With r2SCAN+D4, we obtain for orthorhombic MoO₃ an average volume per atom of 12.6 Å3/atom. Experimentally, it has a volume of 12.69 Å³/atom (diffraction).
With rVV10, we obtain for AlB2-type B₂Y an average volume per atom of 12.2 Å3/atom. When B2Y (P6/mmm) is measured, the volume is 11.98 Å³/atom (diffraction).
With HSE06+D3, we obtain for CuRb₂S₄V (space group #70) an average volume per atom of 24.8 Å3/atom. In the lab, it shows a volume of 26.55 Å³/atom (293 K, diffraction).
With r2SCAN+rVV10, we obtain for alpha-As₂BaZn₂ an average volume per atom of 22.8 Å3/atom. In the lab, As2BaZn2 (Pnma) shows a volume of 23.19 Å³/atom (diffraction).
Calculations on orthorhombic FeHoO₃ with PBE+D3 yield an average volume per atom of 11.1 Å3/atom. Experimentally, FeHoO3 (Pnma) has a volume of 11.22 Å³/atom (diffraction).
With revPBE, we obtain for Sb2O5 (space group C2/c) an average volume per atom of 12.4 Å3/atom. In experiments on it, the volume is 11.37 Å³/atom (diffraction).
Calculations on Cs3Sb2Br9 (space group P-3m1) with optB86b-vdW yield an average volume per atom of 36.8 Å3/atom. In experiments on it, the volume is 37.80 Å³/atom (diffraction).
Calculations on CdEuGeS₄ (space group #40) with PBEsol yield an average volume per atom of 22.8 Å3/atom.